formula; space group; system; measured; theory; remark; static ε_r
BaI2; P-3m1; -; -; PBE+D3(BJ); -; 6
zinc-blende CdS; F-43m; at 4 GPa; CdS (wurtzite, P63mc) at ambient pressure: static permittivity 9.12 (one of two listed values); PBE; doubtful; 9
zincblende AlP; F-43m; -; static permittivity 9.8 (compilation); PBEsol; -; 11
Al2Ga2P3As; Pm; (100)-plane biaxial strain: +1.2%; -; PBEsol; doubtful; 12
LuH3O3; P63; -; -; PBEsol; -; 19
Ta2O5; Cmmm; 2.5 GPa; Ta2O5 (phase not stated) at ambient pressure: static permittivity 26; PBEsol; -; 112
SnMg4SiO8; C2/m; -; -; PBE; -; 10
double perovskite InNaCs2Cl6; -; -; -; PBEsol; -; 9
Ti2PbBaO6; Amm2; -; -; PBEsol; -; 109
rhombohedral TiBaO3; -; uniaxial strain ε = +1% along [0001]; unstrained TiBaO3 (trigonal, R3m): static permittivity 500 (173 to 203 K, approximate, below 1e8 Hz); PBE; -; 29
ZnMg3O4; Imm2; uniaxial strain ε = +2% along [100]; -; PBE; -; 9
C3Si; P-4m2; (001)-plane biaxial strain: -2%; -; RPBE; -; 9
rhombohedral KO3I; -; -; KO3I (P1): static permittivity 10 (293 K, at 100 kHz); PBEsol; -; 11
Al2SeS; Pmn21; +0.5% uniaxial strain along [001]; -; PBE; -; 9
tetragonal YOCl; -; (001) biaxial strain, ε_∥ = +3%, ε_⊥ = 0; -; PBEsol; -; 31
rocksalt MgO; -; -; static permittivity 9.8 (bulk); LDA; -; 9
Al3GaAs4; Amm2; uniaxially strained by +3% along [100], zero transverse strain; -; PBEsol; doubtful: the k-mesh, or the interpolation on it, may be too coarse; 13
LiF2H; R-3m; -1% biaxial strain in the (0001) plane; -; PBE; -; 9
Ba2YTaO6; Fm-3m; -2% uniaxial strain along [110]; unstrained Ba2YTaO6 (Fm-3m): static permittivity 37.3 (ceramic, microwave frequency); PBE; -; 59
half-Heusler TiPtSn; F-43m; +1.5% biaxial strain in the (001) plane; -; PBEsol; -; 26
alpha-AlLiO2; -; 6 GPa; -; PBE; -; 11
t-ZrO2; -; -; static permittivity 26 (tetragonal, ceramic, 298 K, at 100 kHz); PBEsol; -; 50
MgZnO2; P-4m2; -3% biaxial strain in the (001) plane, other dimensions held; -; LDA; -; 6
BaLiF3; Pm-3m; +4.5% [110]/[001] shear strain; unstrained BaLiF3 (cubic, Pm-3m): static permittivity 11.71; PBEsol; -; 15